{"formula": "Ba2SrHf3O9", "sg": "P4/mmm, tetragonal", "xc": "PBEsol+U", "remark": "doubtful", "directionally averaged hole effective mass (harmonic mean) [m_e]": 1.248}
{"formula": "MoPt2-type VPt2", "sg": "Immm, orthorhombic", "xc": "LDA", "formation energy per atom [eV atom⁻¹]": -0.58, "observed": "formation enthalpy -111.6 kJ/mol (direct synthesis calorimetry at 1473 K)"}
{"formula": "cubic CdTe", "xc": "PET-MAD-S 1.6 (machine-learned potential)", "total energy with respect to the NaCl-type structure [meV atom⁻¹]": -163.8}
{"formula": "Hf2NbTiO8", "sg": "P-42m, tetragonal", "xc": "GGA-PBE", "length of lattice vector a [Å]": 5.089, "c-axis lattice parameter [Å]": 5.012, "density [g cm⁻³]": 8.006, "average distance from each atom to its closest neighbor [Å]": 1.973, "minimum first-shell distance around Nb [Å]": 2.009, "maximum first-shell Nb–neighbour separation r_max [Å]": 2.009}
{"formula": "HfTaO4", "sg": "P4/mmm, tetragonal", "xc": "GGA-PBEsol", "formation energy per atom [eV atom⁻¹]": -3.01}
{"formula": "K2NaAlF6", "sg": "Fm-3m, cubic", "case": "-1% (111) biaxial strain", "xc": "PET-MAD-S 1.6 (machine-learned potential)", "total energy per atom referenced to zero strain [meV atom⁻¹]": 0.844, "average of the two in-plane principal stresses (tension taken as positive) [GPa]": -1.020}
{"formula": "chalcopyrite MgSiSb2", "xc": "GGA-PBEsol", "V/N [Å3/atom]": 30.0}
{"formula": "Cu2ZnZrS4", "sg": "I-4, tetragonal", "xc": "revPBE", "formation energy per atom [eV atom⁻¹]": -0.78}
{"formula": "BN", "sg": "Fmm2, orthorhombic", "case": "under uniaxial strain of -2.4% in the [100] direction", "xc": "LDA", "directionally averaged hole effective mass (harmonic mean) [m_e]": 0.880, "total energy per atom referenced to zero strain [meV atom⁻¹]": 14.03, "σ (uniaxial, tension positive) [GPa]": -21.41}
{"formula": "RbSr2AsI2", "sg": "P-6m2, hexagonal", "xc": "GGA-PBEsol", "formation energy per atom [eV atom⁻¹]": -1.46}
{"formula": "PbZrO3", "sg": "Amm2, orthorhombic", "case": "-1.5% (100) biaxial strain", "xc": "PET-MAD-S 1.6 (machine-learned potential)", "V/N [Å3/atom]": 14.3, "observed": "unstrained PbZrO3 (Amm2): volume 14.36 Å³/atom (diffraction)"}
{"formula": "zinc-blende SnC", "xc": "CHGNet 0.3.0 (machine-learned potential)", "V/N [Å3/atom]": 16.5}
{"formula": "spinel ZnNi2O4", "xc": "LDA", "magnetization M [μB/atom]": 0.28}
{"formula": "VS2", "case": "two-dimensional structure", "xc": "GGA-PBEsol", "magnetization M [μB/atom]": 0.31}
{"formula": "CdZn2Se3", "sg": "P3m1, trigonal", "xc": "GGA-PBE", "density [g cm⁻³]": 5.215, "average distance from each atom to its closest neighbor [Å]": 2.509, "length of lattice vector a [Å]": 4.150, "c-axis lattice parameter [Å]": 10.25, "mean bond length between the Se site and its 4 nearest neighbours [Å]": 2.551}
{"formula": "ZrSn2SSe5", "sg": "P3m1, trigonal", "xc": "r2SCAN+rVV10", "calculated energy band gap [eV]": 0.67}